DFT results

r²SCAN+rVV10 run on Ta3N4H (P-3m1), no spin finished: formation energy = -0.94 eV atom⁻¹
r²SCAN+rVV10 run on spinel MgLu2Se4 finished: formation energy = -1.92 eV atom⁻¹
r2SCAN run on orthorhombic InNiY2 (#26) finished: formation energy = -0.46 eV atom⁻¹
r2SCAN run on CsYAu4 (P6/mmm) finished: formation energy = -0.59 eV atom⁻¹
r2SCAN run on tetragonal Ga5Re4Si3 (#99) finished: formation energy = -0.22 eV atom⁻¹
PBEsol run on orthorhombic Be3Ni3Tb2 (#38) finished: formation energy = -0.29 eV atom⁻¹
r2SCAN run on orthorhombic Ca2Sb2O7 (#74) finished: formation energy = -2.36 eV atom⁻¹
r²SCAN+rVV10 run on trigonal AgLaTe2 (#156) finished: formation energy = -1.15 eV atom⁻¹
r2SCAN run on tetragonal In4NiK (#125) finished: formation energy = -0.11 eV atom⁻¹
PBE run on tetragonal Ni2BaSi2 (#139) finished: formation energy = -0.50 eV atom⁻¹
PBE run on orthorhombic SnAgSr (#62) finished: formation energy = -0.51 eV atom⁻¹
r2SCAN run on CsBa2NbO5 (I4/mcm) finished: formation energy = -2.77 eV atom⁻¹
r2SCAN run on orthorhombic HgMg2 (#62) finished: formation energy = -0.23 eV atom⁻¹; vs experimental value: HgMg2 (phase not stated): formation enthalpy = -79.9 kJ/mol (298 K, Knudsen effusion mass spectrometry)
r2SCAN run on orthorhombic La2AsO2 (#64) finished: formation energy = -2.96 eV atom⁻¹
r²SCAN+rVV10 run on Hf2GeS6 (P-3m1) finished: formation energy = -1.28 eV atom⁻¹
r2SCAN run on YAlO3 (Imma) finished: formation energy = -3.61 eV atom⁻¹; vs experimental value: YAlO3 (perovskite, Pnma): formation enthalpy = -1813.4 kJ/mol (298 K)
r2SCAN run on cubic GaNi (#198) finished: formation energy = -0.40 eV atom⁻¹; vs experimental value: GaNi (B2, Pm-3m): formation enthalpy = -91 kJ/mol
r²SCAN+rVV10 run on rhombohedral Cs5C8 (#166) finished: formation energy = -0.04 eV atom⁻¹
r²SCAN+rVV10 run on trigonal ordered In0.5Ga0.5BO3 (#149) finished: formation energy = -2.30 eV atom⁻¹
r2SCAN run on orthorhombic PtLu (#63) finished: formation energy = -1.37 eV atom⁻¹; vs experimental value: PtLu (Pnma): formation enthalpy = -236.8 kJ/mol (298 K, high temperature calorimetry)
r2SCAN run on cubic AuCs (#225) finished: formation energy = -0.30 eV atom⁻¹
r2SCAN run on orthorhombic PtGdGe (#62) finished: formation energy = -1.17 eV atom⁻¹
r2SCAN run on ilmenite TiCdO3 (#148) finished: formation energy = -2.55 eV atom⁻¹; vs experimental value: formation enthalpy = -1231 kJ/mol (298 K, Barin's thermochemical tables)
r²SCAN+rVV10 run on monoclinic NbOCl3 (#15) finished: formation energy = -1.93 eV atom⁻¹; vs experimental value: NbOCl3 (P42/mnm): formation enthalpy = -212.7 kcal/mol
PBE run on hexagonal PbPt (#194) finished: formation energy = -0.22 eV atom⁻¹; vs experimental value: formation enthalpy = -69 kJ/mol, or -0.36 eV per atom (give or take 0.034, by direct synthesis calorimetry)
r²SCAN+rVV10 run on KBaSb (P63/mmc) finished: formation energy = -1.03 eV atom⁻¹
r2SCAN run on monoclinic CuLa3O5 (#6) finished: formation energy = -3.13 eV atom⁻¹
r2SCAN run on orthorhombic GaIr2La2 (#64) finished: formation energy = -0.82 eV atom⁻¹
r²SCAN+rVV10 run on tetragonal TaP (#109) finished: formation energy = -1.05 eV atom⁻¹
PBE run on rhombohedral Pt2Li3 (#166) finished: formation energy = -0.46 eV atom⁻¹
r2SCAN run on Gd2CBr (R-3m) finished: formation energy = -1.11 eV atom⁻¹
r2SCAN run on YCuAs2 (I4/mmm) finished: formation energy = -0.92 eV atom⁻¹